Simulation summary

When hcp elemental ruthenium (uniaxial [11-20] strain of -0.75%) is calculated with LDA, the volume per atom is 13 A^3/atom. As measured, unstrained Ru (P63/mmc) has a volume of 13.55 Å³/atom (diffraction).
We ran r2SCAN+rVV10 on monoclinic Mo2HfS8 (space group C2/m) and found that its volume per atom is 22 A^3/atom.
We ran r²SCAN on cubic Al2Lu6O (space group Fm-3m) and found that its volume per atom is 22 A^3/atom.
We ran LDA on RbPbRhF6 (space group F-43m) and found that its volume per atom is 14 A^3/atom.
We ran rev-vdW-DF2 on YOBr (space group P4/nmm) and found that its volume per atom is 20 A^3/atom.
When C15 Ir2Ca (space group Fd-3m) is calculated with PBEsol, the volume per atom is 18 A^3/atom.
We ran PET-OMAD-S+D3(BJ) (machine-learned potential) on triclinic C10H18Br2N4S2Sn (space group P-1) (pressurized to 3 GPa) and found that its volume per atom is 9 A^3/atom. As measured, C10H18Br2N4S2Sn (P-1) at ambient pressure has a volume of 11.75 Å³/atom (293 K, diffraction).
We ran r²SCAN on VWCN (space group P3m1) (-1.6% uniaxial strain along [1-100]) and found that its volume per atom is 10 A^3/atom.
When monoclinic InAu (space group P21/m) is calculated with PBEsol (remark: doubtful: it relaxed to a cell whose proportions differ from the given one's by over 8%), the volume per atom is 21 A^3/atom.
When tetragonal Al8Ga4PtCoLa2 (space group I4/mmm) is calculated with r²SCAN, the volume per atom is 18 A^3/atom.
We ran PBEsol on tetragonal ordered BaZr0.5Ti0.5N2 (space group P4mm) and found that its volume per atom is 17 A^3/atom.
When tetragonal Cu2BeSiS4 (space group I-4) is calculated with HSE06, the volume per atom is 17 A^3/atom.